Compound & Symmetry & experimental value & Functional & Bulk modulus [GPa] \\
\hline
Si₃GeCSn & P1 & - & DFT (PBEsol) & 97 \\
SnTiBa₂O₆ & Fm-3m & - & optB86b-vdW & 160 \\
PtZrS₂Se₂ & Pm & - & rev-vdW-DF2 & 37 \\
Pt₂Zr₂Si₃Ge & Pm & - & MACE-MPA-0 (machine-learned potential) & 105 \\
Pb2GeSi9C12 & P3m1 & - & GFN1-xTB (tight binding) & 186 \\
Nb₄CN₃ & Pm-3m & - & DFT (PBEsol) & 332 \\
ZnMgSiO₄ & Imma & - & SevenNet-0 (machine-learned potential) & 180 \\
FeMn₃Te₄ & P-3m1 & - & SevenNet-0 (machine-learned potential) & 48 \\
AlGdO₃ & C2/m & AlGdO3 (perovskite, Pnma): bulk modulus = 203 GPa (isotropic aggregate) & MACE-MPA-0 (machine-learned potential) & 140 \\
AlGa₄Sb₅ & R3m & - & PET-OMAD-S+D3(BJ) (machine-learned potential) & 54 \\
AlK₂F₅ & P4/mmm & - & DFT (PBE) & 33 \\
BiSb₃S₂Te₄ & Cm & - & PET-OMAD-S (machine-learned potential) & 26 \\
Sr2CaPbO & P4/mmm & - & WC & 52 \\
GaInSeTe & R3m & - & PET-OMAD-S+D3(BJ) (machine-learned potential) & 35 \\
Cu₄Ni & C2/m & - & MEAM (force field) & 151 \\
Ga₂TeSe & Cm & - & PET-OMat-S+D3(BJ) (machine-learned potential) & 25 \\
BiSbSeTe₂ & R3m & - & PET-OMat-S+D3(BJ) (machine-learned potential) & 44 \\
Li4Cl3Br & R-3m & - & DFT (PBEsol) & 33 \\
Ni₂PtFe & Cmmm & - & EAM (force field) & 195 \\
IrTiSi₂ & P2₁/m & - & PET-OMat-S (machine-learned potential) & 165 \\
Ga₄AsP₃ & P-43m & - & GFN1-xTB (tight binding) & 66 \\
rhombohedral Bi2Se3 & R-3m & bulk modulus = 32.9 GPa (powder, equation-of-state fit) & DFT-LDA & 52 \\
Ag₃LiBr₄ & C2/m & - & PET-MAD-S 1.6 (machine-learned potential) & 40 \\
Pd₂CoMn & Pmmm & - & DFT (PBE) & 154 \\